Simulation summary

LaPtSb (P6̄m2)
functional: r²SCAN
volume: 25.6 Å³ per atom

ordered Zr₀.₅Ti₀.₅Cl₄ (P2), biaxially strained by +1% in the (001) plane
functional: LDA
remark: doubtful
electron effective mass: 5.31 electron masses

Au4Ag (C2/m)
functional: EAM (force field)
bulk modulus: 154 GPa

CoNi₂Al₆ (P3̄m1), in the CoNi₂Si₆ lattice
functional: PBE
mean distance to the nearest neighbour: 2.331 Å
mean distance from the Al site to its first shell of neighbours: 2.456 Å

LaBiAl₂O₆ (P4/nbm)
functional: SevenNet-l3i5+D3(BJ) (machine-learned potential)
volume: 10.8 Å³ per atom

SnFCl (P4/nmm)
functional: vdW-DF2
volume: 21.8 Å³ per atom
experimental value: SnFCl (Pnma): volume = 22.59 Å³/atom (diffraction)

CoAgAl (I4mm), -0.8% uniaxial strain along [001]
functional: PBE
volume: 14.0 Å³ per atom

GeSi2O6 (C222), -1% biaxial strain in the (001) plane
functional: PBE
theoretical smallest direct gap: 4.525 eV

B2 MgLa (Pm-3m)
functional: PBEsol
volume: 29.8 Å³ per atom
experimental value: volume = 31.17 Å³/atom (diffraction)

CdI2-type HfSe₂
functional: PET-MAD-S 1.6+D3(BJ) (machine-learned potential)
shear modulus (Hill average): 27.80 GPa
Young's modulus (Hill average): 67.90 GPa
elastic constant C11: 116.7 GPa
elastic constant C12: 22.65 GPa
elastic constant C13: 11.10 GPa
elastic constant C33: 62.21 GPa

InHF₂ (P4/mmm), biaxially strained by +1.5% in the (001) plane
functional: r²SCAN
theoretical band gap: 1.57 eV

Gd₃Pd₂Ni₁₁B₂ (Cmmm)
functional: PBE+U
lattice constant a: 5.140 Å
lattice constant b: 8.628 Å
lattice constant c: 11.03 Å

cubic perovskite BaTiO₃, biaxially strained by +0.75% in the (001) plane
functional: optB88-vdW
remark: doubtful
hole mass (harmonic mean over directions): 1.144 m_e

Hf₂ZrNiSi₄ (Pm)
functional: r²SCAN
lattice constant a: 5.107 Å
lattice constant b: 3.753 Å
lattice constant c: 6.891 Å
density: 7.906 g/cm³
mean distance to the nearest neighbour: 2.475 Å
β of the conventional cell: 100.0 °

Ru2FeV (Fm-3m)
functional: WC
density of states within about 0.2 eV of the Fermi level: 0.979 states/eV per atom
mean Fermi velocity: 3.078 10⁵ m/s
spin polarisation near the Fermi level: -8.22 %
largest spin moment on one atom: 2.892 μB

MgZnO2 (R3m)
functional: PBE
theoretical smallest direct gap: 1.721 eV
experimental value: MgZnO2 (alloy, P63mc): band gap = 4.5 eV (film)

Ba₂SnTiO₆ (Fm3̄m)
functional: LAK
volume: 13.8 Å³ per atom

Bi₂CrO₆ (I4̄2m)
functional: PBE
remark: doubtful
electron effective mass: 1.33 electron masses

Sr2ZrTiO6 (P4/mmm)
functional: rigid-ion Morse (force field)
shear modulus (Hill average): 97.40 GPa
Young's modulus (Hill average): 246.3 GPa
elastic constant C11: 309.0 GPa
elastic constant C12: 117.4 GPa
elastic constant C13: 94.98 GPa
elastic constant C33: 333.8 GPa

Na₉Sn₄ (Cmcm)
functional: r²SCAN
volume: 28.0 Å³ per atom
experimental value: volume = 28.99 Å³/atom (diffraction)

ordered W₀.₂₅Mo₀.₇₅ (P2/m), +3% uniaxial deformation along [100]
functional: PBE
volume: 16.1 Å³ per atom

WO₃ (P4/nmm)
functional: BLYP
remark: doubtful
energy relative to the P21/c structure: 3.67 meV/atom

ordered In₀.₇₅Ga₀.₂₅ (Cmmm)
functional: WC
volume: 24.2 Å³ per atom

CsPbI₃ (Pm3̄m), under 2 GPa
functional: LDA
volume: 42.5 Å³ per atom
experimental value: CsPbI3 (Pnma) at ambient pressure: volume = 44.39 Å³/atom (293 K, diffraction)